Simulation summary

DFT-r2SCAN run on Co₅Fe₇NiPt in P4mm finished: cell volume per atom = 11.8 Å3/atom
DFT-HSE06 run on TiIr in P4/mmm, -2.4% uniaxial strain along [001] finished: cell volume per atom = 14.6 Å3/atom; vs experiment: unstrained TiIr (P4/mmm): volume = 15.21 Å³/atom (diffraction)
DFT-PBEsol run on F₆MgRb₂Zn in Fm3̄m finished: cell volume per atom = 13.6 Å3/atom
PET-MAD-S 1.6 (machine-learned potential) run on S₂Sc₂Te in Immm, +1.5% biaxial strain in the (001) plane finished: cell volume per atom = 25.9 Å3/atom
PET-OMAD-S (machine-learned potential) run on CdPd₅Sb in P4/mmm finished: cell volume per atom = 16.9 Å3/atom
r2SCAN+D3(BJ) run on C₂N₄O₄Te₃ in C2/c, -2.4% uniaxial strain along [010] finished: cell volume per atom = 17.2 Å3/atom
DFT-PBEsol run on CuIrTiW in Pm finished: cell volume per atom = 14.3 Å3/atom
DFT-HSE06 run on RbMg4Sb3 in P4/mmm, -1% uniaxial strain along [001] finished: cell volume per atom = 31.2 Å3/atom
DFT-PBE run on B₅C₂Co₄Nb₃ in Cmcm finished: cell volume per atom = 9.3 Å3/atom
SCAN+rVV10 run on Hg₂SbZr in I4̄m2, -1.6% biaxial strain in the (001) plane finished: cell volume per atom = 21.4 Å3/atom
DFT-r2SCAN run on FeCo5Cd2 in I4/mmm finished: cell volume per atom = 13.2 Å3/atom
DFT-HSE06 run on K6AsBi in P-6m2, +1% biaxial strain in the (10-10) plane finished: cell volume per atom = 42.2 Å3/atom
rev-vdW-DF2 run on C₃ClN in P2₁/m, at 3 GPa finished: cell volume per atom = 14.4 Å3/atom
DFT-r2SCAN run on HfOZr₂ in C2, at 9 GPa finished: cell volume per atom = 16.7 Å3/atom
optPBE-vdW run on HfMo₂N₄V in P3m1 finished: cell volume per atom = 10.3 Å3/atom
DFT-PBEsol run on CaIrAlO6 in P-31c finished: cell volume per atom = 12.1 Å3/atom
OFR2 run on IrO₄Sr₂ in I4/mmm finished: cell volume per atom = 13.8 Å3/atom; vs experiment: IrO4Sr2 (I41/acd): volume = 13.89 Å³/atom (diffraction)
GAM run on BP₃Ta₈ in P422 finished: cell volume per atom = 14.3 Å3/atom
DFT (LDA) run on NbNi2 in I4/mmm finished: cell volume per atom = 12.5 Å3/atom
DFT-PBEsol run on Se₃Sr₄Te in Imma finished: cell volume per atom = 31.4 Å3/atom
PET-MAD-S 1.6 (machine-learned potential) run on Sn3GePb10 in R3m finished: cell volume per atom = 38.7 Å3/atom
SCAN run on GeMn₂W in P4/mmm, +2.25% biaxial strain in the (001) plane finished: cell volume per atom = 12.7 Å3/atom
rev-vdW-DF2 run on AsGaSe₂Te in R3m, at 8 GPa finished: cell volume per atom = 21.2 Å3/atom
SevenNet-l3i5 (machine-learned potential) run on CaCo₅ in P6/mmm finished: cell volume per atom = 14.0 Å3/atom
DFT-PBEsol run on Nb2Co in P-3m1, -3% biaxial strain in the (0001) plane finished: cell volume per atom = 14.6 Å3/atom
DFT-r2SCAN run on AlIr in P2₁3 finished: cell volume per atom = 14.0 Å3/atom
DFT-r2SCAN run on BaGa₃H₃Ra₂Si₃ in R3 finished: cell volume per atom = 21.7 Å3/atom
PET-OMat-S (machine-learned potential) run on BiCrO₃ in R3c (remark: not the ground state) finished: cell volume per atom = 12.5 Å3/atom; vs experiment: BiCrO3 (C2/c): volume = 11.79 Å³/atom (130 K, diffraction)
HSE12 run on Au4NiGa in Cmmm finished: cell volume per atom = 15.8 Å3/atom
EAM (force field) run on Mo₁₅Ti in Pm3̄m finished: cell volume per atom = 15.7 Å3/atom
PBEsol+D3 run on C₁₄H₁₀N₂ in P2₁/c finished: cell volume per atom = 8.6 Å3/atom; vs experiment: volume = 9.51 Å³/atom (296 K, diffraction)
SevenNet-0 (machine-learned potential) run on Cs₂CuH₄ in I4/mmm (remark: doubtful: it relaxed to a cell whose proportions differ from the given one's by over 8%) finished: cell volume per atom = 25.1 Å3/atom